Computed values

[HSE06+D3(BJ)] Cu2Si2S3O3 (space group Pmm2): highest spin moment of any atom = 0.611 μ_B
[M06-2X] Cd₃SSe₂ (space group P3m1, no. 156): computed band gap = 4.0 eV
[r2SCAN+SOC] WP2 (space group Cmc21), +2% biaxial strain in the (001) plane: computed band gap = 0.0 eV; vs measured: unstrained WP2 (Cmc21): band gap 0 eV (a metal, no gap)
[r²SCAN] CaAl2Cu4 (space group I4/mmm), on the lattice of CaMg2Cu4: ρab (phonon-limited, 300 K) = 14.96 μΩ·cm, phonon-limited electrical resistivity ρc at 300 K = 22.91 μΩ·cm, λep = 0.454, electronic mean free path at T = 300 K = 8.426 nm
[HSE] intermetallic Y₃LuZn₂In₂ (space group I4mm, no. 107): bulk modulus K = 63 GPa
[SevenNet-l3i5 (machine-learned potential)] Ir₂CoNiCu₂Al₆ (space group I4mm, no. 107): highest zone-center phonon frequency of the computed cell = 377.3 1/cm, excess enthalpy over a mechanical mixture of P4mm IrCoCuAl₃ and P4mm IrNiCuAl₃ = -2.810 meV per atom
[r²SCAN] intermetallic Ba₂Sr₃Pd (space group Immm, no. 71), -0.8% biaxial strain parallel to (001): DOS near EF (about ±0.2 eV) = 0.883 states/eV per atom, energy relative to the unstrained structure = 0.600 meV per atom, average in-plane normal stress (+ tensile, − compressive) = -0.255 GPa
[HSE] InGaPSb (space group P3m1, no. 156): computed band gap = 0.0 eV
[GGA-PBEsol] KSnP (space group P3m1): bulk modulus K = 31 GPa
[r²SCAN] Mg₂SnGeO₆ (space group C2/m, no. 12): V/N = 10 Å³/atom
[vdW-DF] GaTaO₄ (gallium tantalum oxide) (space group C2/m, no. 12): orientationally averaged effective hole mass (harmonic average) = 2.894 m0
[GGA-PBEsol] intermetallic Rb₂LiBi (space group Cmcm, no. 63), -2% biaxial strain parallel to (001) (remark: without LO-TO splitting): maximum zone-center phonon frequency (no LO-TO splitting) = 416 1/cm
[GGA-PBEsol] MgCN₂ (space group R-3m, no. 166), +2% biaxial strain parallel to (0001) (remark: without LO-TO splitting): maximum zone-center phonon frequency (no LO-TO splitting) = 2125 1/cm
[GGA-PBEsol] intermetallic Cu₃Sn (space group P6₃/mmc, no. 194): V/N = 14 Å³/atom; vs measured: Cu3Sn (Cmcm): volume 14.27 Å³/atom (293 K, diffraction)
[TM] Pd₅GeSi₄ (space group P4/mmm, no. 123) (remark: doubtful: it includes the strain energy of another functional's geometry): heat of formation = -0.4 eV/atom
[Stillinger-Weber (force field)] Cd₃ZnSe₃Te (space group Pm, no. 6): V/N = 28 Å³/atom
[LDA+SOC] Cs2PbCl2At2 (space group I4/mmm): conduction-band effective mass = 0.32 m0
[PET-MAD-S 1.6 (machine-learned potential)] MgSnF6 (space group Fm-3m): isotropic shear modulus μ (Hill approximation) = 40.33 GPa, Young's modulus (Voigt–Reuss–Hill average) = 103.7 GPa, C11 = 197.2 GPa, C12 = 22.54 GPa, C44 = 22.62 GPa, Poisson's ratio (Voigt–Reuss–Hill average) = 0.286
[PBEsol+SOC] rhombohedral BiFeO₃ (space group R3c, no. 161), under uniaxial strain of -1.5% in the [0001] direction: magnetic moment per atom = 0.0 μ_B/atom; vs measured: BiFeO3 (perovskite): saturation moment per atom 0.01 μB (in a saturating field, 5 K, weak ferromagnetism of canted antiferromagnet, epitaxial film, SQUID magnetometry)
[HSE] Cu3Au-type VPt₃, under uniaxial strain of +1% in the [111] direction: DOS near EF (about ±0.2 eV) = 0.461 states/eV per atom, degree of spin polarisation around EF = 50.73 %, highest spin moment of any atom = 1.940 μ_B, energy relative to the unstrained structure = 1.555 meV per atom, uniaxial tensile stress (negative in compression) = 3.422 GPa; vs measured: unstrained VPt3 (phase not stated): ordered moment 1 μB (for V, 1.7 K, atomically ordered)
[PET-OMat-S (machine-learned potential)] intermetallic ScZrCu₆ (space group P4/mmm, no. 123): bulk modulus K = 136 GPa
[r2SCAN+SOC] Cu₂InGaS₄ (copper indium gallium sulfide) (space group I-42m, no. 121): heat of formation = -0.7 eV/atom
[PET-OMAD-S (machine-learned potential)] CsRb₄Cl₅ (cesium rubidium chloride) (space group Immm, no. 71): Debye characteristic temperature from elastic data = 162.9 K
[r²SCAN] Al2SbAs (space group P4/mmm) (remark: doubtful): frequency of the lowest Γ-point optical mode (negative values denote imaginary frequencies) = -68.05 1/cm